crystal & symmetry & case & theory & remark & result & observed \\
\hline
tetragonal Ba$_{4}$F$_{4}$ICl$_{3}$ & I4mm & - & SevenNet-l3i5 (machine-learned potential) & - & polycrystalline shear wave velocity 1.631 km/s; θ$_{D}$ from elastic constants 183.2 K & - \\
trigonal MoTaCN & P3m1 & O substitutional on N (next to 6 Mo), x_O = 25% & DFT-PBE & - & unit-cell parameter a 2.942 Å; lattice parameter c 11.64 Å; ⟨d$_{NN}$⟩ (dopant site, 6-fold coordination) 2.320 Å; relative change in mean atomic volume 0.942 % & - \\
delta-Al$_{3}$Pd$_{2}$ & P$\bar{3}$m1 & Cd substitutional on Al (6-fold site), sublattice concentration 1/18 & DFT (LDA) & doubtful: it includes the strain energy of another functional's geometry & energy of substitution 1.2 eV & - \\
La4Sb3 & I-43d & neutral Sb vacancy, 28-atom cell & DFT-PBE & - & mean outward displacement of first-shell atoms from the defect site 0.044 Å; maximum host-atom displacement Δr$_{max}$ 0.093 Å & - \\
tetragonal AlSc$_{4}$N$_{5}$ & I4/mmm & (110) slab, film thickness 6.7 Å & DFT (LDA) & - & ionization energy 3.7 eV & - \\
NiCoFe & - & slab model of the (010) surface, thickness t ≈ 9 Å (ordered-cell indices), Mn substitution at the outermost Fe sites & DFT-r2SCAN & - & N(E) within ~0.2 eV of E$_{F}$ 0.854 states/eV per atom; spin polarisation near the Fermi level -69.90 %; maximum local spin moment 3.736 μ_B & - \\
rhombohedral InCuSe$_{2}$ & R3m & I substitutional on Se (next to 1 Cu and 3 In), x_I = 12.5% & DFT-PBE & - & unit-cell parameter a 4.209 Å; lattice parameter c 20.76 Å; ⟨d$_{NN}$⟩ (dopant site, 4-fold coordination) 3.068 Å; relative change in mean atomic volume 4.327 % & - \\
tetragonal CSi$_{9}$ & I$\bar{4}$m2 & neutral vacancy on the C sublattice, 50-site supercell & DFT-PBE & - & N(E) within ~0.4 eV of E$_{F}$ 0.143 states/eV per atom & - \\
cubic TaNa$_{3}$S$_{4}$ & P$\bar{4}$3m & - & DFT-HSE06 & - & calculated maximum gap around the Fermi energy 4.280 eV; calculated ε(lowest unoccupied) − ε(highest occupied) 4.280 eV & - \\
hcp Os & - & (0001) slab, film thickness 13.0 Å & DFT-r2SCAN & - & WF 5.4 eV & work function = 5.59 eV (single crystal, (0001) face) \\
Cr5Te8 & C2/m & Fe substituting for Cr (7-fold site), 1 in 10 & DFT (LDA) & doubtful & energy of substitution 0.1 eV & - \\
rhombohedral SnMgN$_{2}$ & R3m & - & DFT-PBEsol & - & mean atomic volume 14 Å³ per atom & - \\
NbGe2 & P6222 & - & DFT-PBEsol & - & ρ 8.321 g cm⁻³; mean nearest-neighbour (NN) spacing 2.658 Å; unit-cell parameter a 4.938 Å; lattice parameter c 6.753 Å; average distance d$_{avg}$ from Nb to the 10 nearest atoms 2.779 Å & density = 8.2 g/cm³ (CrSi2 type, x-ray density), a = 4.96, c = 6.77 Å (hexagonal) \\
monoclinic MoW$_{3}$S$_{4}$TeSe$_{3}$ & Pm & - & r²SCAN+D3(BJ) & - & mean atomic volume 20 Å³ per atom & - \\
Cu & - & (111) slab, film thickness 4.2 Å & DFT-PBE & - & surface formation energy 1.3 J m-2 & Cu (Fm-3m): mean surface energy = 1.65 J/m² (solid-vapor) \\
TaNb2CN2 & Immm & - & DFT-r2SCAN & - & unit-cell parameter a 3.134 Å; lattice parameter b 4.424 Å; lattice parameter c 9.458 Å & - \\
Cd3CoSeS3 & Amm2 & - & DFT-PBE & - & ρ 4.776 g cm⁻³; mean nearest-neighbour (NN) spacing 2.465 Å; unit-cell parameter a 4.112 Å; lattice parameter b 8.267 Å; lattice parameter c 11.69 Å; average distance d$_{avg}$ from S to the 4 nearest atoms 2.510 Å & - \\
tetragonal Li$_{4}$NH & I4$_{1}$/a & (001) slab, film thickness 4.9 Å & DFT (LDA) & - & ionization energy 2.8 eV & - \\
Sb$_{4}$Te$_{3}$S$_{3}$ & - & two-dimensional structure & DFT-r2SCAN & - & calculated band gap E$_{g}$ 0.8 eV & - \\
fcc Co & - & (111) slab, film thickness 16.0 Å & PW91 & - & WF 5.1 eV & Co (fcc, Fm-3m): work function = 5 eV \\
TiAl3 & C2/m & Na substituting for Ti, 1 in 8 & DFT-r2SCAN & doubtful: it includes the strain energy of another functional's geometry & energy of substitution 2.7 eV & - \\
GaP & - & (110) slab, film thickness 7.8 Å & DFT-PBE & - & ionization energy 5.4 eV & ionisation energy = 6.01 eV ((110) face) \\
zinc-blende SnC & F-43m & (110) surface, 10.7 Å film, hydrogen-capped & DFT-PBEsol & - & E$_{surf}$ with the bulk solid and H$_{2}$ molecules as reference states -0.220 J m-2 & - \\
rhombohedral NbTa$_{2}$TiC$_{4}$ & R3m & - & PET-OMAD-S (machine-learned potential) & - & shear modulus (VRH average) 155.5 GPa; VRH-averaged elastic modulus E 393.2 GPa; elastic constant C$_{11}$ 474.1 GPa; elastic constant C$_{12}$ 159.4 GPa; elastic constant C$_{13}$ 199.0 GPa; elastic constant C$_{33}$ 435.8 GPa & - \\